First-principles data

(112̄0) Li₂MgSnGe₂ surface (R3m), 6.8-Å-thick slab; DFT-PBE; work function 4.12 eV
NbSe2, sheet; DFT-PBE; work function 5.52 eV
Fe, (110)-oriented film, approximately 10 Å thick; DFT-PBE; work function 4.83 eV
Pd, (111)-oriented film, ≈13 Å thick, Pd → Ru substitution at the outermost Pd sites; DFT-PBE; work function 5.28 eV
PdIn, (110) film, about 14 Å thick; DFT-PBEsol; work function 4.62 eV
Sc2Pb (P63/mmc), (10-10) surface, 4.4 Å film; DFT (LDA); work function 3.98 eV
(110) TiCrH surface (Amm2), 6.2-Å-thick slab; DFT-PBEsol (remark: doubtful); work function 3.62 eV
(110) CuSn₄ surface (Ccce), 11.1-Å-thick slab; PBE+D3; work function 4.03 eV
(010) HfTiGe₂ surface (Amm2), 3.8-Å-thick slab; DFT-PBE; work function 4.13 eV
(100) orthorhombic CoP surface, 5.0-Å-thick slab; DFT (LDA); work function 5.20 eV
C (R3̄m), two-dimensional structure, 5 monolayers; rev-vdW-DF2; work function 4.46 eV; vs measured: C (graphene monolayer, P63/mmc): work function 4.4 eV (monolayer, UPS)
GeSe₂, Zr_{Ge} center in a sheet, 1 of 12 replaced; DFT (LDA); work function 5.89 eV
As₂Te₃, Se_{As} center (6-fold site) in a sheet, 1 of 12 replaced; LAK; work function 3.99 eV
(001) rock-salt ZrN surface (Fm3̄m), 13.8-Å-thick slab; vdW-DF; work function 2.16 eV; vs measured: ZrN (Fm-3m): work function 3.9 eV
HfSnS₂Se₂ (Pm), two-dimensional structure, 1L; r2SCAN+rVV10 (remark: doubtful); work function 6.22 eV
(100) monoclinic CoGe surface (C2/m), 5.7-Å-thick slab; DFT-PBEsol; work function 4.54 eV